DFT results

InGaZnO4 (R3m), -1% biaxial strain in the (11-20) plane by optB88-vdW => theoretical direct band gap 1.299 eV; vs experimental value: unstrained InGaZnO4 (R-3m): band gap 3.5 eV (single crystal)
Cu2InAlS4 (I-42m) by evGW@r²SCAN => theoretical direct band gap 1.573 eV
Rb2BiIO6 (Fm-3m) by PBE0 => theoretical direct band gap 3.794 eV
SrAg2S2 (P-3m1) by HSE06 hybrid DFT => theoretical direct band gap 1.831 eV, direction-averaged hole mass mh (harmonic mean) 0.435 m_0, GH 27.18 GPa, VRH Young's modulus 70.41 GPa, elastic stiffness c11 97.13 GPa, elastic stiffness c12 38.58 GPa
pyrite-type MgO2, uniaxial strain ∥ [001]: -1.5% by DD-r²SCANH => theoretical direct band gap 9.101 eV; vs experimental value: MgO2 (Pa-3): optical gap 4.41 eV (nanostructure, UV-Vis absorption)
pyrochlore Lu2Zr2O7 by optB88-vdW => theoretical direct band gap 2.562 eV
PbTi2SnO6 (R3m) by HSE06 hybrid DFT (remark: doubtful: the cells may differ in a second way, such as a distortion that only some of them made, so their differences needn't come from the stated change) => theoretical direct band gap 2.934 eV
Pb3Sn2SeTe4 (R-3m), +0.8% isotropic strain within the (11-20) plane by r2SCAN meta-GGA => theoretical direct band gap 0.606 eV
Mg2CdZnTe4 (Cm), under uniaxial strain of +1.5% in the [010] direction, other dimensions fixed by DD-RSH-CAM => theoretical direct band gap 2.673 eV
ScAsSe3 (P21/m) by SCAN+rVV10 => theoretical direct band gap 1.059 eV
C54 RuAl2 by evGW0@r²SCAN => theoretical direct band gap 1.563 eV
GaAlAsSb (Pmm2) by HSE06 hybrid DFT => theoretical direct band gap 1.014 eV
Sn5PbAs6 (Cm) by HSE06+D3(BJ) => theoretical direct band gap 0.372 eV
SnCdSe2 (P63mc) by HSE06 hybrid DFT => theoretical direct band gap 1.709 eV
CN2OS2 (P212121) by DD-r²SCANH => theoretical direct band gap 5.004 eV
CdAg2SnS4 (I-4) by AM05 => theoretical direct band gap 0.430 eV